C3H6P2O3 (Pmn21): calculated and measured properties

Volume
- expt.: 11.12 Å³/atom (173 K, diffraction)
- calculated, r2SCAN+rVV10: 10.55 Å³/atom
- calculated, r2SCAN+D4: 10.73 Å³/atom